First-principles data

A freestanding sheet of trigonal CeH2P2O6 in P-3m1 (1 layer) was studied in r²SCAN+D4, where its formation energy equals -2.24 eV per atom.

CsBr in P63/mmc was studied in HSE06, where its calculated band gap equals 5.07 eV. As measured, CsBr (Pm-3m) has a band gap of 7.3 eV.

Within WC, Ag at the Au position in tetragonal Cu2Au in I4/mmm (20% Ag) is found to have a density of states within about 0.4 eV of the Fermi level of 0.275 states/eV per atom.

Within PBEsol, a neutral Os-on-Rb antisite in Rb2OsF2Cl4 in C2/m (36-atom cell) is found to have a net spin moment of the cell of 7 μB and a largest spin moment on one atom of 1.026 μB.

Within PBEsol, a neutral Nb-on-Sb antisite in tetragonal Ga2Nb5Sb in I4/mcm (32-atom cell, from the pure elements) is found to have a formation energy of 2.72 eV.

Co at the Cu position (site 1 of 3) in rhombohedral Cu9HfMg2 in R-3m (1 in 36) was studied in r2SCAN (remark: doubtful: it includes the strain energy of another functional's geometry), where its substitution energy equals 0.78 eV.

Within r2SCAN, the (110) surface of Co2ZnSi in P4/mmm (11.4 Å film) is found to have a surface energy of 2.06 J/m².

Within PBEsol, tetragonal Ni2PuSi2 in I4/mmm is found to have a lattice constant a of 3.874 Å and a lattice constant c of 9.687 Å.

A (001)-oriented surface of monoclinic Ba5As2 in C2/c (8.6 Å film) was studied in HSE06, where its work function equals 2.35 eV.

The (0001) surface of Li3As in P63/mmc (15.6 Å film) was studied in rev-vdW-DF2, where its ionization potential equals 3.14 eV.

Co2AsO4Cl in P21/m was studied in LDA+U, where its largest spin moment on one atom equals 2.696 μB.

Within HSE06, Br at the Te position (4-fold site) in monoclinic Tl2Te3 in C2/m (1 in 18) (remark: doubtful: it includes the strain energy of another functional's geometry) is found to have a substitution energy of -0.38 eV.

A (110)-oriented surface of monoclinic Cu3Ag2F8 in C2/m (5.1 Å film) was studied in r2SCAN, where its ionization potential equals 6.47 eV.

Within r2SCAN, a neutral Ru vacancy in Y2RuPt3Ga4 in P-4m2 (40-atom cell, from the pure elements) is found to have a formation energy of 0.39 eV.

A slab cut parallel to the (100) plane of PdSc3O (about 9 Å thick (on the ordered crystal's own axes), with Bi for the outermost Sc) was studied in HSE06, where its work function equals 4.11 eV.

Within PBEsol, neutral interstitial Al in trigonal Al5InSb6 in P3m1 (48-atom cell, from the pure elements) is found to have a formation energy of 1.99 eV.

Within PBEsol, monoclinic Nb2GeO6 in Cc is found to have a shear modulus (Hill average) of 54.94 GPa, a Young's modulus (Hill average) of 140.0 GPa and a Poisson's ratio (Hill average) of 0.274.

A neutral Ba vacancy in rhombohedral AgBa6N in R-3 (32-atom cell, from the pure elements) was studied in PBEsol, where its formation energy equals 0.79 eV.

Within AK13, CaSnP2O8 in C2/m is found to have a mean electron effective mass of 1.15 electron masses.

orthorhombic Zr4N3 in Cmmm was studied in r2SCAN, where its volume equals 13.8 Å³ per atom.

Within LDA, a freestanding sheet of orthorhombic CuAsSe2 in Pnma (1 layer) (remark: doubtful: the gap is so narrow that the bands may be crossed or inverted) is found to have a calculated smallest direct gap of 0.038 eV.

A (010)-oriented surface of monoclinic AuScBaSe3 in P21/m (8.1 Å film) was studied in HSE06, where its mean distance to the nearest neighbour equals 2.631 Å, its distance between the film's outermost nuclei equals 7.076 Å and its shortest distance between two atoms equals 2.496 Å.

A neutral In-on-Mg antisite in MgTi4InC2 in P-6m2 (32-atom cell) was studied in r2SCAN, where its mean outward shift of the defect site's first shell of neighbours equals -0.012 Å and its largest shift of a host atom equals 0.032 Å.

TaTi2O6 in P42/mnm was studied in BLYP (remark: doubtful: it includes the strain energy of another functional's geometry), where its formation energy equals -3.12 eV per atom.

Within r2SCAN, a neutral Pd vacancy (site 1 of 2) in tetragonal Au12Pd3Mg in P4/mmm (32-atom cell) is found to have a mean outward shift of the defect site's first shell of neighbours of -0.031 Å and a largest shift of a host atom of 0.049 Å.

A (010)-oriented surface of monoclinic TiMn2Se4 in Cm (8.7 Å film) was studied in r2SCAN, where its work function equals 5.17 eV.

HgZn3S3Se in Cm was studied in revM06, where its calculated band gap equals 2.67 eV.

Within r²SCAN+D3(BJ)-ATM+SOC, Y substituting for La (3-fold site) in LaB2C in R-3m (1 in 6) (remark: doubtful: it includes the strain energy of another functional's geometry) is found to have a substitution energy of -0.33 eV.

A (010)-oriented surface of monoclinic InZnCsP2 in C2/m (8.3 Å film) was studied in HISS+SOC (remark: doubtful: it includes the strain energy of another functional's geometry), where its surface energy equals 0.51 J/m².

S at the Te position in CdI2-type PdTe2 (1 in 36) was studied in HSE06 (remark: doubtful: it includes the strain energy of another functional's geometry), where its substitution energy equals 0.59 eV.

A neutral Hf vacancy (site 1 of 3) in trigonal ZrHf5C6 in P-3m1 (36-atom cell, from the pure elements) was studied in r2SCAN, where its formation energy equals 10.02 eV.

The (110) surface of SrCuTaS4 in P21/m (9.2 Å film) was studied in PBEsol, where its calculated band gap equals 0.85 eV.